First-principles data

| Compound | Symmetry | System | expt. | Functional | Remark | Result |
|---|---|---|---|---|---|---|
| B1 LiCl | - | - | formation enthalpy = -97.7 kcal/mol (single crystal, 298 K) | DFT (r2SCAN) | - | formation energy -2.06 eV/atom |
| WSSe | P3m1, trigonal | -1.5% strain applied along the [11-20] axis | - | PBE+D3(BJ) | - | hole conductivity effective mass (directional harmonic mean) 0.748 m₀ |
| YIn2Al2N5 | Cm | - | - | DFT (PBE) | - | unit cell dimension a 11.40 Å; cell parameter along the b axis 3.398 Å; lattice parameter c 8.419 Å; volumetric mass density 5.242 g cm⁻³; average distance from each atom to its closest neighbor 1.998 Å; angle between the a and c axes of the conventional cell 120.8 deg |
| BiSbTe3 | R-3m | -1.5% uniaxial strain along [1-100] | - | PBE+D3(BJ) | - | energy relative to the unstrained structure 1.153 meV atom⁻¹; uniaxial tensile stress (negative in compression) -0.751 GPa |
| Sr2PtTeO6 | I4/m | at 6 GPa | - | DFT (PBE) | - | volume change -3.834 % |
| rutile TiO2 | P42/mnm | -3% biaxial strain in the (001) plane, other dimensions held | unstrained TiO2 (anatase, I41/amd): hole mass = 0.8 m_e | DFT (r2SCAN) | - | hole conductivity effective mass (directional harmonic mean) 1.769 m₀; energy relative to the unstrained structure 32.90 meV atom⁻¹; mean in-plane stress (negative in compression) -17.53 GPa |
| HfZrS2Se2 | - | nanosheet | - | DFT (PBEsol) | - | computed bandgap 0.58 eV |
| LiCrNBr | P-6m2, hexagonal | P = 4 GPa | - | vdW-DF-cx | - | magnetic moment 0.28 μB/atom |
| Y2ZrSiO7 | Cm | - | - | r2SCAN+rVV10 | doubtful | hole conductivity effective mass (directional harmonic mean) 5.554 m₀ |
| MgCdZn2Si2O8 | C2, monoclinic | -1.5% isotropic strain within the (010) plane | - | DFT-LDA | - | computed bandgap 2.54 eV |
| rhenium iron arsenide (ReFeAs) | P-62m, hexagonal | P = 2.5 GPa | - | DFT (PBE) | - | volume change -0.978 % |
| CaF2 | Fm-3m | - | static permittivity = 6.8 (at 300 K, by the method of substitution, on single crystals) | DFT (PBE) | - | static dielectric constant 8.4 |